Simulation summary

When Bi2AuK3 in C2/c, #15 is calculated with r2SCAN+rVV10, the volume is 35.5 Å³ per atom.

When Au2Cu3 in Immm, #71 is calculated with r²SCAN, the volume is 14.1 Å³ per atom.

We ran r2SCAN+rVV10 on C10H13ClN6O3 in P-1, #2 and found that its volume is 9.2 Å³ per atom.

When Sr2LaMg in P4mm is calculated with r²SCAN, the volume is 43.2 Å³ per atom.

We ran r²SCAN on Cd3SrO4 in Cmmm, #65 and found that its volume is 13.9 Å³ per atom.

When AlRhTh in P-62m, #189 is calculated with r²SCAN, the volume is 20.5 Å³ per atom.

We ran r²SCAN on RhMoW in I4mm, #107 and found that its volume is 15.0 Å³ per atom.

When YbSr2Na3Sb2As in Amm2, #38 is calculated with r2SCAN+rVV10, the volume is 28.7 Å³ per atom.

When PtCs2F6 in Fm-3m, #225 is calculated with r²SCAN, the volume is 20.5 Å³ per atom.

We ran r²SCAN on NpCaBa2O6 in P2_1/c, #14 and found that its volume is 16.2 Å³ per atom.

In experiments on C24H24F6PS16 (P-1), the volume is 12.77 Å³/atom (298 K, diffraction). We ran r2SCAN+rVV10 on C24H24F6PS16 in P-1, #2 and found that its volume is 11.9 Å³ per atom.

We ran r2SCAN+rVV10 on C10H22Cl4N2Pd in P21/c and found that its volume is 9.7 Å³ per atom.

When Pd2SrSb2 in P4/nmm, #129 is calculated with r²SCAN, the volume is 23.5 Å³ per atom.

When Zn5Mn in Cmmm, #65 is calculated with r²SCAN, the volume is 13.9 Å³ per atom.

We ran r²SCAN on Zn5Nb in Cmmm, #65 and found that its volume is 14.7 Å³ per atom.

When RhNi5Ti2 in Pbam, #55 is calculated with r²SCAN, the volume is 11.8 Å³ per atom.

When CaWF5 in C2/c is calculated with r2SCAN+U, the volume is 16.0 Å³ per atom.

In the lab, YCuAs2 (P4/nmm) shows a volume of 18.67 Å³/atom (293 K, diffraction). We ran r²SCAN on YCuAs2 in P4/nmm and found that its volume is 18.7 Å³ per atom.

We ran r²SCAN on Ir5Rh4Co in P4/mmm, #123 and found that its volume is 13.7 Å³ per atom.

When Mg2EuH6 in P4/mmm, #123 is calculated with r²SCAN, the volume is 12.3 Å³ per atom.

We ran r²SCAN on ordered Mg0.5Zn0.5Au in P4/mmm, #123 and found that its volume is 16.5 Å³ per atom.

We ran r²SCAN on InCuRhMg in F-43m, #216 and found that its volume is 15.7 Å³ per atom.

We ran r2SCAN+rVV10 on BiRb2Te2 in Cmc2_1, #36 and found that its volume is 42.4 Å³ per atom.

We ran r2SCAN+U+rVV10 on MnCu2RbCl8 in P-1, #2 and found that its volume is 24.5 Å³ per atom.

When Rh3NiMn in Pnma, #62 is calculated with r²SCAN, the volume is 13.1 Å³ per atom.

When Cr2ScS4 in Imma, #74 is calculated with r²SCAN, the volume is 18.5 Å³ per atom.

We ran r²SCAN on IrRhWV in I-4m2, #119 and found that its volume is 14.2 Å³ per atom.

We ran r²SCAN on RuBaO4Cl in P-1, #2 and found that its volume is 21.4 Å³ per atom.

In experiments on Li2O (Fm-3m), the volume is 8.23 Å³/atom (diffraction). We ran r²SCAN on Li2O in P4_2/mnm, #136 and found that its volume is 9.3 Å³ per atom.

When Ru5MoSi4 in P4/mmm, #123 is calculated with r²SCAN, the volume is 12.8 Å³ per atom.

We ran r2SCAN+rVV10 on SnBa6N2 in C2/c, #15 and found that its volume is 36.8 Å³ per atom.

We ran r²SCAN on AuCuSi in F-43m, #216 and found that its volume is 15.8 Å³ per atom.